[TASK] PbPtS3Se (C2/m, monoclinic): calculated direct gap E_g,dir = 0.393 eV
[GGA-PBEsol] BaBiSb2 (C2/m, monoclinic): average volume per atom = 35 A^3/atom
[GGA-PBEsol] Ba4Ge3O12Si (P1, triclinic): v_L (polycrystal) = 4.289 km s⁻¹, aggregate shear-wave velocity V_S = 2.307 km s⁻¹, Debye temperature from elastic constants = 301.2 K
[evGW0@r²SCAN] AgCNTe (Pnnm, orthorhombic): calculated direct gap E_g,dir = 3.343 eV
[r²SCAN] Cd2GeSc (P4/mmm, tetragonal), lattice parameters set to Mg2ScGe values: ab-plane electron-phonon resistivity at 300 K = 9.940 μΩ·cm, phonon resistivity ρ_ph parallel to c at T = 300 K = 13.12 μΩ·cm, dimensionless electron–phonon coupling λ_el-ph = 0.267, 300 K electron mean free path = 13.77 nm
[r²SCAN-L] Cu2IrTi (Fm-3m, cubic): density of states within about 0.2 eV of the Fermi energy = 1.477 states/eV per atom, average band velocity magnitude at E_F = 2.103 10⁵ m/s
[HSE] zincblende CdSe (F-43m, cubic), uniaxially strained by -2.4% along [111]: calculated direct gap E_g,dir = 1.435 eV; vs measured: unstrained CdSe (zincblende, F-43m): band gap 1.7 eV (300 K)
[PBEsol0] AlAs4Ga3InP (Cm, monoclinic): average volume per atom = 23 A^3/atom
[GGA-PBEsol] Sn2HfSiO8 (C2/m): average volume per atom = 11 A^3/atom
[rVV10] BiIn2SbTe6 (Cm, monoclinic), shear strain of +6.75% between the [100] and [010] directions: energy relative to the unstrained structure = 3.236 meV per atom, shear stress = 0.448 GPa
[r²SCAN] wurtzite InSb (P63mc), +3% shear strain between [0001] and [1-100] (remark: doubtful: differences from other cells or methods may come from unequal k-meshes, smearings or other settings; without LO-TO splitting): ω_max(Γ) = 176 cm^-1; vs measured: unstrained InSb (zincblende, F-43m): highest zone-centre phonon 179.6 cm⁻¹ (300 K, polarized micro-Raman)
[PBEsol+D3(BJ)] SrZn3Si (I4mm) (remark: doubtful): density of states within about 0.2 eV of the Fermi energy = 0.298 states/eV per atom